r2SCAN+D3(BJ) gives Cs2I4Se (space group I4/mmm, tetragonal) (ε_biax = -1.2% in the (001) plane) a ⟨ε_∞⟩ of 3.853 and a static refractive index n(0) averaged over directions of 1.963.
r²SCAN gives ordered MgSn0.5Si0.5As2 (space group I-4, tetragonal) (remark: without LO-TO splitting) a maximum zone-center phonon frequency (no LO-TO splitting) of 379 cm⁻¹.
HSE predicts that BeHgS2Se2Zn2 (space group P2, monoclinic) has a computed E_g of 2.08 eV.
GAM gives MgAl2O4 spinel (space group Fd-3m) a computed lowest direct band-gap energy E_dir of 5.313 eV.
GGA-PBEsol gives Al4AsNP2 (space group Amm2, orthorhombic) a computed E_g of 0.00 eV.
GGA-PBEsol gives CoMoN2 (space group P63mc, hexagonal) an average volume per atom of 9.6 Å³/atom.
PET-OMAD-S (machine-learned potential) gives AgSbSe (space group Pnma, orthorhombic) (remark: without LO-TO splitting) a maximum zone-center phonon frequency (no LO-TO splitting) of 222 cm⁻¹.
GGA-PBEsol gives Hg4Mg2S3Se3 (space group P1, triclinic) (remark: doubtful: it relaxed to a cell whose proportions differ from the given one's by over 8%) a bulk modulus K of 54 GPa.
HSE gives Al3Ir4W (space group P4/mmm, tetragonal) (in the unit cell of WCu4Al3) (remark: doubtful: it relaxed to a cell whose proportions differ from the given one's by over 8%) a computed E_g of 0.00 eV.
HISS+SOC predicts that ordered Cs2Te0.5Se0.5 (space group P4/mmm, tetragonal) has an elastic constant C33 of 21.16 GPa, an elastic constant C44 of 4.29 GPa, a VRH Poisson's ratio of 0.320, a v_L (polycrystal) of 2.239 km s⁻¹, a polycrystalline transverse sound velocity of 1.151 km s⁻¹ and a Debye temperature derived from elastic moduli of 101.4 K.
HISS gives Cu4Fe3Ga (space group P4/mmm, tetragonal) (remark: doubtful: the cell isn't fully relaxed) a magnetic moment per atom of 1.18 μB/atom.
evGW0@r2SCAN predicts that CaO6SnY2 (space group R3, rhombohedral) (ε_biax = +1.5% in the (10-10) plane) has a computed E_g of 5.69 eV.
GGA-PBEsol predicts that Hf2PdN (space group R3m) (remark: without LO-TO splitting) has a maximum zone-center phonon frequency (no LO-TO splitting) of 534 cm⁻¹.
r²SCAN gives BrCl2Rb (space group R-3m, rhombohedral) an electron effective mass of 1.15 mₑ.
GW (G0W0@r2SCAN) predicts that Mg2SiO4 (magnesium orthosilicate) (space group P-3m1, trigonal) ((0001) in-plane biaxial strain of +1.5%, no out-of-plane cell relaxation) has a computed E_g of 7.64 eV. In the lab, unstrained Mg2SiO4 (forsterite, olivine, Pnma) shows a band gap of 8.8 eV (approximate).
GGA-PBEsol predicts that baddeleyite-type lutetium oxyfluoride has an E_form of -3.86 eV atom⁻¹.
HSE predicts that ZrMo3C4 (space group I4/mmm) has an E_form of -0.09 eV atom⁻¹.
GGA-PBEsol gives ordered Rb2S0.5Se0.5 (space group P4/mmm, tetragonal) (ε_biax = +1% in the (001) plane) a strain energy E_s of 0.715 meV per atom and a mean in-plane stress (negative in compression) of 0.314 GPa.
LAK predicts that wurtzite indium arsenide (-0.8% [0001] uniaxial strain) has a strain energy E_s of 0.796 meV per atom and a longitudinal stress in uniaxial tension (+) or compression (−) of -0.960 GPa.
GGA-PBEsol predicts that CdF6He2Hf (space group Fm-3m, cubic) has a VRH Poisson's ratio of 0.356.
LDA predicts that GaAs (gallium arsenide) (space group P4/nmm, tetragonal) has a density of states within about 0.2 eV of the Fermi energy of 0.279 states/eV per atom and an average v_F of 4.267 10⁵ m/s.
evGW0@r2SCAN gives InO6Sr2Ta (space group Fm-3m, cubic) a computed lowest direct band-gap energy E_dir of 6.233 eV. In the lab, InO6Sr2Ta (P21/c) shows a band gap of 3.84 eV (powder, diffuse reflectance).
HSEsol gives antiperovskite AlCLa3 a lowest optical-branch frequency at the BZ center (negative for an imaginary mode) of -310.1 cm⁻¹.
HSE gives Mn2Sb2Sr (space group P-3m1, trigonal) (ε_biax = -2% in the (0001) plane) (remark: not the ground state; doubtful: it relaxed to a cell whose proportions differ from the given one's by over 8%) an average volume per atom of 28.8 Å³/atom.